DFT (r2SCAN) gives Cl incorporated on the Se sublattice in UOSe (P4/nmm, No. 129) (dopant: Cl, 12.5%) (remark: doubtful) a density of states within about 0.4 eV of the Fermi level of 0.454 states/eV per atom and a spin polarisation near the Fermi level of 99.30 %. DFT (r2SCAN) gives Ni incorporated on the Co sublattice (next to 8 Co and 4 Pd) in Co5Pd3 (I4/mmm, No. 139) (dopant: Ni, 5%) a density of states within about 0.4 eV of the Fermi level of 0.856 states/eV per atom, a spin polarisation near the Fermi level of -69.45 % and a largest spin moment on one atom of 2.113 μB. DFT (PBEsol) gives Mn2Fe3Al3(010) surface (Immm, No. 71) (film 9.9 angstroms in thickness) (remark: doubtful) a surface energy of 2.63 J/m². hybrid DFT (HSE06) gives brucite-type H2CoO2 (remark: doubtful: the run may have ended in a false, metastable or unconverged electronic or spin state) a largest spin moment on one atom of 2.742 μB. r2SCAN+SOC predicts that Zr incorporated on the Y sublattice (next to 3 As and 3 Te) in Y3AsTe2 (P-3m1, No. 164) (1 out of 12) has a density of states within about 0.4 eV of the Fermi level of 0.507 states/eV per atom. DFT (PBEsol) gives ordered Rb0.8K0.2F(100) surface (I4/m, No. 87) (film 8.8 angstroms in thickness) an ionization energy of 5.57 eV. DFT (LDA) gives the (100) surface of Ni2AuCu (I-4m2) (5.5 Å film) (remark: doubtful) a spin polarisation near the Fermi level of -65.66 %. hybrid DFT (HSE06) predicts that Au2Sn(101) surface (I4/mmm, No. 139) (film 17.0 angstroms in thickness) has a work function of 4.18 eV. hybrid DFT (HSE06) gives a neutral Rh vacancy defect (4-fold site) in Mg4Rh7As6 (Im-3m, No. 229) (34 atoms per supercell, pure elements as reference) (remark: doubtful: it includes the strain energy of another functional's geometry) a formation energy of 1.89 eV. GW (G0W0@r2SCAN) predicts that corundum-type In2O3(0001) surface (film 7.3 angstroms in thickness) has a calculated smallest direct gap of 3.587 eV. Measurements on bulk In2O3 (Ia-3) find a band gap of 2.7 eV. hybrid DFT (HSE06) predicts that a neutral Rh vacancy defect (site 3 of 3) in RuRh2Ga3 (P-3m1, No. 164) (supercell of 36 atoms) has a density of states within about 0.4 eV of the Fermi level of 0.219 states/eV per atom. DFT (PBEsol) gives a neutral Fe vacancy defect (site 1 of 2) in Fe3Al5 (P4/mmm, No. 123) (supercell of 32 atoms) (remark: doubtful) a density of states within about 0.4 eV of the Fermi level of 0.803 states/eV per atom, a net spin moment of the cell of 1.355 μB and a largest spin moment on one atom of 0.183 μB. DFT (PBEsol) predicts that Zr2Nb2WC5 (Cm, No. 8) has a density of states within about 0.4 eV of the Fermi level of 0.311 states/eV per atom. DFT (r2SCAN) predicts that Ti4VGe3 (I4/mcm, No. 140) has a lattice constant a of 9.908 Å, a lattice constant c of 5.004 Å, a density of 6.223 g/cm³, a mean distance to the nearest neighbour of 2.580 Å and a shortest distance between two atoms of 2.502 Å. HSE03+SOC gives the (110) surface of Sc2HfIn (P4/mmm) (9.2 Å film) a calculated band gap of 0.00 eV. hybrid DFT (HSE06) predicts that a neutral K vacancy (11-fold site) in K2AuAsS4 (P21/m) (32-atom cell, from the pure elements) (remark: doubtful: it includes the strain energy of another functional's geometry) has a formation energy of 4.30 eV. hybrid DFT (HSE06) gives neutral Mn on the Cr site in a sheet of CrMnSe4 (supercell of 36 atoms) (remark: doubtful: this k-mesh is coarse for a metal) a work function of 5.93 eV. DFT (PBEsol) gives MgZn5Ge3O12 (P1, No. 1) a highest zone-centre vibration of the computed cell of 784.1 cm⁻¹ and an energy of mixing from Zn2GeO4 and Mg2GeO4 in the R-3 structure of -1.056 meV/atom. BEEF-vdW predicts that NbV3Te8 (R-3m, No. 166) has a magnetic moment of 0.28 μB per atom. DFT (PBEsol) predicts that neutral Mg on the Zn site (site 4 of 5) in MgZn5SSe5 (Pm, No. 6) (24 atoms per supercell, pure elements as reference) has a formation energy of -1.01 eV. DFT (PBEsol) gives Sr4Cu4SbAs3 (I4mm, No. 107) a formation energy of -0.68 eV per atom. DFT (r2SCAN) gives a neutral Zn vacancy defect (next to 4 Au, 4 Ca and 3 Zn) in Ca3Au4Zn7 (P-1, No. 2) (supercell of 28 atoms) a density of states within about 0.4 eV of the Fermi level of 0.390 states/eV per atom. DFT (r2SCAN) predicts that a neutral Sr vacancy (11-fold site) in Sr6RhGa2 (P31m) (27-atom cell) has a density of states within about 0.4 eV of the Fermi level of 0.675 states/eV per atom. HISS gives the (100) surface of ZrMn2B2 (I4/mmm) (6.7 Å film) (remark: doubtful) a work function of 4.10 eV. hybrid DFT (HSE06) predicts that A-type Y2O3 has a volume of 13.5 Å³ per atom. In the lab, Y2O3 (Ia-3) shows a volume of 14.89 Å³/atom (diffraction). optPBE-vdW predicts that the (100) surface of Cs2CaI4 (I4/mmm) (15.1 Å film) has a calculated smallest direct gap of 3.483 eV. DFT (r2SCAN) predicts that Cu2CdSiTe3S (Pc) has a volume of 25.6 Å³ per atom. MS1 predicts that a neutral Ge vacancy defect in ZrWGe (Pnma, No. 62) (24 atoms per supercell, pure elements as reference) (remark: doubtful: it includes the strain energy of another functional's geometry) has a formation energy of 3.75 eV. DFT (PBEsol) predicts that Pt8In (I4/mmm, No. 139) (remark: without LO-TO splitting) has a highest zone-center phonon of 185 cm⁻¹. DFT (PBEsol) gives the (001) surface of V2Pd5 (C2/c) (3.5 Å film) a magnetic moment of 0.58 μB per atom. DFT (r2SCAN) predicts that MoWNi6Ga4 (I4/mmm, No. 139) has a formation energy of -0.23 eV per atom. HSEsol predicts that LiAlSe2(010) surface (Pna21, No. 33) (film 8.3 angstroms in thickness) has a calculated smallest direct gap of 3.889 eV. In the lab, bulk LiAlSe2 (Pna21) shows a band gap of 3.6 eV (powder, optical band gap).